First-principles data

1. Mn$_2$Ge in #194: r2SCAN pressure coefficient dω/dp of the highest optical phonon 6.0 cm-1/GPa, Gruneisen parameter of the highest phonon mode 1.88, minimum of −∂ln ω$_i$/∂ln V over modes with ω$_i$ ≥ 50 cm-1 -0.2, bulk modulus B 85 GPa
2. Ba2SrTe3 in P-3m1, at 600 K: r2SCAN+rVV10 lattice heat conductivity 2.9 W/m·K, lattice thermal conductivity without isotope scattering 2.9 W/m·K, κ$_{lat}$ (grain size 100 nm) 2.4 W/m·K, lattice contribution to the thermal diffusivity 2.9 mm²/s, constant-volume volumetric heat capacity ρc_v 1.00 MJ/(m³ K), anharmonic phonon linewidth as a percentage of phonon frequency (weighted by heat capacity) 2.4
3. InAl$_2$N$_3$ in #36, N(1s) photoemission peak: HSE06 BE relative to the VBM 393.78 eV
4. Ti$_3$Al in #194: r2SCAN frequency of the highest phonon mode 333 cm⁻¹, mean vibrational frequency 231 cm⁻¹, equivalent Debye temperature for the first phonon frequency moment 444 K, largest gap in the phonon spectrum 12 cm⁻¹, zero-point vibrational energy 43.0 meV per atom, specific heat c$_v$ at 298 K 0.525 kJ/(kg K); vs expt.: Debye temperature = 495 K (polycrystal, calorimetric, specific heat)
5. Rb2V3O8 in P4bm, at 300 K: r2SCAN+U lattice heat conductivity 0.99 W/m·K, lattice thermal conductivity without isotope scattering 1.0 W/m·K, κ$_{lat}$ (grain size 100 nm) 0.96 W/m·K, lattice contribution to the thermal diffusivity 0.54 mm²/s, constant-volume volumetric heat capacity ρc_v 1.84 MJ/(m³ K), anharmonic phonon linewidth as a percentage of phonon frequency (weighted by heat capacity) 7.1
6. Ag$_2$Ga$_2$Se$_3$S in #5, valence-band holes: r2SCAN+SOC (remark: The undoped crystal's own electrons and holes change the coefficient by 10 μV/K or more up to 10¹⁸ per cm³ at 900 K, and the second set's often at heavier doping and lower temperature too. Those values hang on the gap, and on giving electrons and holes the same relaxation time. r2SCAN usually makes a gap too narrow. HSE06 gives these bands a gap of 1.61 eV) maximum power factor divided by relaxation time at room temperature 13 ×10¹⁰ W/(m K² s), maximum power factor divided by relaxation time at 600 K 30 ×10¹⁰ W/(m K² s), maximum power factor divided by relaxation time at 900 K 41 ×10¹⁰ W/(m K² s)
7. Cu2FeGeSe4 in I-42m: r2SCAN and PBEsol+U elastic modulus c$_{11}$ 91.5 GPa, elastic modulus c$_{12}$ 60.9 GPa, elastic modulus c$_{13}$ 55.1 GPa, elastic modulus c$_{33}$ 89.6 GPa, elastic modulus c$_{44}$ 37.1 GPa, elastic modulus c$_{66}$ 41.9 GPa
8. Ba2ZrTe2S2 in I4/mmm, at 300 K: r2SCAN+rVV10 upper cut-off frequency enclosing 50% of the integrated spectral thermal conductivity κ(ω) for 100 nm grains 65 cm⁻¹, upper cut-off frequency enclosing 90% of the integrated spectral thermal conductivity κ(ω) for 100 nm grains 190 cm⁻¹